First-principles data

MgCd6O7 [C2/m, monoclinic] by MACE-MPA-0 (machine-learned potential) => energy of formation -1.37 eV per atom
AlB3N3P [Pmm2] by PBE+D3(BJ) => energy of formation -0.23 eV per atom
Ca4As2Se [P-6m2, hexagonal] by optB88-vdW => energy of formation -1.17 eV per atom
CoCu2Ga [P4mm, tetragonal] by PET-OMat-S (machine-learned potential) => energy of formation -0.02 eV per atom
monoclinic InGaO3 [C2/m, monoclinic] by PBE => energy of formation -1.72 eV per atom
Ge2Si3C3Sn2 [R3m, rhombohedral] by LDA => energy of formation 0.33 eV per atom
Cu3Zn2O5 [R-3m, rhombohedral] by r²SCAN (remark: doubtful: it includes the strain energy of another functional's geometry) => energy of formation -0.92 eV per atom
CoPdGe2 [P21, monoclinic] by vdW-DF-cx (remark: doubtful: it includes the strain energy of another functional's geometry) => energy of formation -0.25 eV per atom
PdNi3Si4 [Amm2] by LDA (remark: doubtful: it includes the strain energy of another functional's geometry) => energy of formation -0.52 eV per atom
vanadyl molybdate (VMoO5) [I4mm, tetragonal] by PBE => energy of formation -1.99 eV per atom
Al5B2N7 [R3m] by PBEsol => energy of formation -1.20 eV per atom
CeCo3Ag2 [P6/mmm, hexagonal] by PET-OMat-S (machine-learned potential) => energy of formation 0.14 eV per atom
KSbP2 [Fd-3m, cubic] by LDA => energy of formation 0.71 eV per atom
tin difluoride (SnF2) [Fm-3m, cubic] by r²SCAN (remark: doubtful: it includes the strain energy of another functional's geometry) => energy of formation -2.28 eV per atom [measured: SnF2 (C2/c): formation enthalpy -672.1 kJ/mol (at 298 K, by solution calorimetry)]
Sn2Hf4C3Ge3 [P3m1] by rev-vdW-DF2 => energy of formation 0.25 eV per atom
MgZnCl4 [P2/m] by LDA (remark: doubtful: it includes the strain energy of another functional's geometry) => energy of formation -1.68 eV per atom
alpha-quartz silicon(IV) oxide [P3221, trigonal] by r²SCAN (remark: doubtful: it includes the strain energy of another functional's geometry) => energy of formation -3.05 eV per atom [measured: formation enthalpy -910.9 kJ/mol (298 K, Kubaschewski thermochemical tables)]
TaTiS2Se2 [C2/m] by MACE-MPA-0 (machine-learned potential) (remark: doubtful: it includes the strain energy of another functional's geometry) => energy of formation -1.05 eV per atom
Al2PAs [Cm, monoclinic] by rSCAN => energy of formation -0.71 eV per atom
Mn6ZnGeC2 [P4/mmm, tetragonal] by r²SCAN (remark: doubtful: it includes the strain energy of another functional's geometry) => energy of formation 0.04 eV per atom
KCNSe [Pbcm] by vdW-DF => energy of formation -0.50 eV per atom
K3Cu2NiF9 [P4/mmm, tetragonal] by PBE+U => energy of formation -2.47 eV per atom
BaTaNO2 [P4/mmm, tetragonal] by TPSS => energy of formation -2.37 eV per atom
CoBiO4 [Imma, orthorhombic] by PBE+U => energy of formation -1.24 eV per atom